First-principles data

γ-nitrogen (N), under 2 GPa pressure by DFT (LDA) => m_h* (harmonic average over directions) 4.057 m₀
delafossite CuAlO2 (R-3m), +2% uniaxial strain along [0001] by DFT-HSE06 (remark: doubtful: two programs disagree under PBEsol) => m_h* (harmonic average over directions) 2.757 m₀ [lab value: unstrained CuAlO2 (delafossite 3R, R-3m): hole mass 0.6 m_e (single crystal, in the basal plane, 300 K, ARPES)]
zinc-blende BeS, biaxially strained by +0.75% in the (111) plane by mBJ => m_h* (harmonic average over directions) 0.580 m₀
Bi6O8Se (R-3), with the lattice vectors of Bi6O8S by DFT-r2SCAN (remark: doubtful) => m_h* (harmonic average over directions) 1.697 m₀